Calculated properties

| formula | space group | case | theory | result | observed |
|---|---|---|---|---|---|
| Ni3Be2Sb2 | R-3m | no spin | r2SCAN+rVV10 | formation energy per atom -0.26 eV/atom | - |
| RbLi₂F₃ | Pnma | - | DD-r2SCANH with spin-orbit coupling | E<sub>g</sub>^dir − E<sub>g</sub> (DD-r2SCANH) 0.00 eV | - |
| RbPO<sub>3</sub> | Pnma | - | DFT-r2SCAN | computed lowest direct bandgap 5.61 eV | - |
| SrCd2 | P6/mmm | - | DFT-r2SCAN | mean atomic volume 29.7 A^3/atom | SrCd2 (Imma): volume = 28.46 Å³/atom (diffraction) |
| rubidium potassium telluride RbKTe<sub>2</sub> | P-6m2 | - | DFT-r2SCAN | theoretical density 3.44 g/cc; decomposition energy ΔE<sub>d</sub> (compound minus competing phases) 0 meV per atom; crystal binding energy relative to isolated atoms 2.56 eV/atom | - |
| holmium niobium ruthenium germanide HoNbRu<sub>4</sub>Ge<sub>2</sub> | I4<sub>1</sub>/amd | spin-unpolarized | DFT-PBE | mean atomic volume 15.6 A^3/atom | - |
| cobalt manganese oxide Co<sub>3</sub>Mn<sub>4</sub>O<sub>8</sub> | R-3m | - | r2SCAN+U | formation energy per atom -1.68 eV/atom | - |
| TiOF | P4/mmm | - | r2SCAN+rVV10 | theoretical density 4.31 g/cc; crystal binding energy relative to isolated atoms 6.31 eV/atom; N(E<sub>F</sub>) 0.388 per eV per atom | TiOF (rutile, P42/mnm): density = 4.22 g/cm³ (X-ray density, X-ray cell) |
| FeGeO<sub>3</sub>(OH) | Pmn2<sub>1</sub> | - | r2SCAN+U | formation energy per atom -1.64 eV/atom | - |
| lithium yttrium bromide Li<sub>3</sub>YBr<sub>6</sub> | C2/c | - | r2SCAN+rVV10 | formation energy per atom -1.89 eV/atom | - |
| epsilon-HfH2 | I4/mmm | - | DFT-r2SCAN | formation energy per atom -0.53 eV/atom | formation enthalpy = -132.7 kJ/mol |
| CsCl-type RbBr | - | - | GW (G₀W₀@r2SCAN) | computed bandgap energy 7.11 eV | RbBr (rocksalt, Fm-3m): band gap = 7.4 eV |
| orthorhombic CsAgCl<sub>2</sub> | - | - | optB86b-vdW | mean atomic volume 29.2 A^3/atom | volume = 29.84 Å³/atom (diffraction) |
| Rb2SrS2 | Ibam | - | DFT-r2SCAN | theoretical density 2.81 g/cc; decomposition energy ΔE<sub>d</sub> (compound minus competing phases) 126 meV per atom; crystal binding energy relative to isolated atoms 3.43 eV/atom | - |
| ZrI4 | P2/m | - | DFT-PBE | mean atomic volume 47.3 A^3/atom | - |
| iron germanide Fe<sub>3</sub>Ge | Fm-3m | - | DFT-r2SCAN | theoretical density 8.38 g/cc; decomposition energy ΔE<sub>d</sub> (compound minus competing phases) 65 meV per atom; crystal binding energy relative to isolated atoms 4.48 eV/atom; N(E<sub>F</sub>) 0.71 per eV per atom | - |
| CuF3 | R-3c | compare: mixture | RPBE against the same mixture | E<sub>RPBE</sub>(compound) − E<sub>RPBE</sub>(competing-phase mixture) -61 meV per atom | - |
| bismuth sulfide Bi<sub>2</sub>S<sub>3</sub> | P-3m1 | - | r2SCANh | mean atomic volume 27.4 A^3/atom | Bi2S3 (Pnma): volume = 24.91 Å³/atom (diffraction) |
| RbBS<sub>2</sub> | R-3c | - | DFT-r2SCAN | computed bandgap energy 3.15 eV | - |
| (SBrF2)(AsF6) | P21 | - | r2SCAN+D4 | theoretical density 3.14 g/cc; decomposition energy ΔE<sub>d</sub> (compound minus competing phases) 31 meV per atom | - |
| IrP<sub>3</sub>H<sub>6</sub> | P-31m | - | DFT-r2SCAN | mean atomic volume 13.9 A^3/atom | - |
| He<sub>2</sub>MoS<sub>2</sub> | P3m1 | - | r2SCAN+rVV10 | formation energy per atom -0.56 eV/atom | - |
| Li3Al | Cmcm | no spin | DFT-PBE | theoretical density 1.18 g/cc; crystal binding energy relative to isolated atoms 2.19 eV/atom; N(E<sub>F</sub>) 0.26 per eV per atom | - |
| intermetallic SrPtSn<sub>3</sub> | I4mm | - | DFT-PBE | mean atomic volume 27.0 A^3/atom | - |
| Ca4MgO5 | R-3m | - | r2SCAN+U | formation energy per atom -3.19 eV/atom | - |
| Ti<sub>4</sub>MoB<sub>2</sub>As | I4/mcm | - | DFT-r2SCAN | theoretical density 6.02 g/cc; decomposition energy ΔE<sub>d</sub> (compound minus competing phases) -23 meV per atom; crystal binding energy relative to isolated atoms 5.81 eV/atom; N(E<sub>F</sub>) 0.57 per eV per atom | - |
| lithium palladium antimonide Li<sub>5</sub>PdSb<sub>2</sub> | Pn-3m | - | DFT-r2SCAN | theoretical density 4.79 g/cc; decomposition energy ΔE<sub>d</sub> (compound minus competing phases) 50 meV per atom; crystal binding energy relative to isolated atoms 2.80 eV/atom; N(E<sub>F</sub>) 0.29 per eV per atom | - |
| tantalum vanadium carbide TaVC<sub>2</sub> | R-3m | - | DFT-r2SCAN | theoretical density 10.52 g/cc; N(E<sub>F</sub>) 0.38 per eV per atom | - |
| magnesium beryllium arsenide MgBe<sub>2</sub>As<sub>2</sub> | P-3m1 | - | DFT-r2SCAN | computed bandgap energy 0.87 eV | - |
| molybdenum phosphide Mo<sub>5</sub>P<sub>4</sub> | I4/m | - | DFT-PBE | formation energy per atom -0.56 eV/atom | - |
| intermetallic GdMg<sub>2</sub>Cu<sub>3</sub> | P4/mmm | - | DFT-r2SCAN | largest site-resolved magnetic moment 7.20 μ_B; spontaneous magnetization 0.00 T; absolute spin polarisation at the Fermi level 0.0 %; FM stabilisation energy against the most favourable competing order -6 meV per magnetic atom | - |
| KICl<sub>2</sub> | P4/mmm | - | DFT-r2SCAN | mean atomic volume 35.9 A^3/atom | KICl2 (P21/c): volume = 33.47 Å³/atom (diffraction) |